Calculated properties

Zn4LaLiGe4 (P4mm) was studied in PBEsol, where its E_f equals -0.29 eV atom⁻¹. Within PBEsol, a free-standing 2D crystal of SnSSe is found to have an average two-dimensional elastic modulus E_2D of 65.46 N/m. Within revTPSS, AlFe3 (Fm-3m) (under an applied pressure of 12 GPa) is found to have a D(E) averaged from about 0.2 eV below to about 0.2 eV above E_F of 0.798 states/eV per atom, an average Fermi velocity of 2.618 10⁵ m/s, a spin polarisation of the electronic states near the Fermi level of -33.86 % and a maximum atom-resolved spin moment of 2.254 μ_B. Experiment gives AlFe3 (Fm-3m) at ambient pressure an ordered moment of 2.18 μB (for Fe). Within PBEsol, In12P6BiSb4As (Cm) is found to have an E_f of -0.08 eV atom⁻¹. Within TPSS, TaAlBiKO6 (P4mm) (remark: doubtful: it includes the strain energy of another functional's geometry) is found to have an E_f of -2.41 eV atom⁻¹. WSSe (P-3m1) (applied [1-100]–[11-20] shear of +4.5%) was studied in GFN1-xTB (tight binding), where its E_strained − E_unstrained equals 9.292 meV atom⁻¹ and its σ_shear equals 3.683 GPa. Al4Mn (Im-3m) was studied in PBE, where its theoretical density equals 3.044 g/cm^3, its mean nearest-neighbour (NN) spacing equals 2.434 Å, its unit cell dimension a equals 5.622 Å and its average distance from the Al site to its 2 nearest neighbors equals 2.434 Å. Experiment gives Al4Mn (phase not stated) a density of 3.624 g/cm³ (X-ray). Within r2SCAN, RuTiZrSr3O9 (P3m1) (-0.8% uniaxial strain parallel to [0001]) is found to have a D(E) averaged from about 0.4 eV below to about 0.4 eV above E_F of 0.160 states/eV per atom, a spin polarisation of the electronic states near the Fermi level of -99.15 % and a maximum atom-resolved spin moment of 1.113 μ_B. zinc-blende InAs (F-43m) (-3% biaxial strain in the (001) plane) was studied in PBEsol, where its atomic volume equals 27.5 A^3/atom. Measurements on unstrained InAs (F-43m) find a volume of 27.79 Å³/atom (diffraction). Hf4CN3 (Cmmm) ((001) biaxial strain, ε = +0.5%) was studied in PET-MAD-S 1.6 (machine-learned potential), where its E_strained − E_unstrained equals 0.840 meV atom⁻¹ and its mean biaxial stress (tension positive) equals 2.252 GPa. CrZr2HfN4 (P4mm) was studied in MACE-MPA-0 (machine-learned potential) (remark: not the ground state), where its lowest ω_opt(Γ) (< 0 if imaginary) equals 91.76 cm⁻¹. Sn2CuZr (P4/nmm) was studied in PBE, where its D(E) averaged from about 0.2 eV below to about 0.2 eV above E_F equals 0.501 states/eV per atom.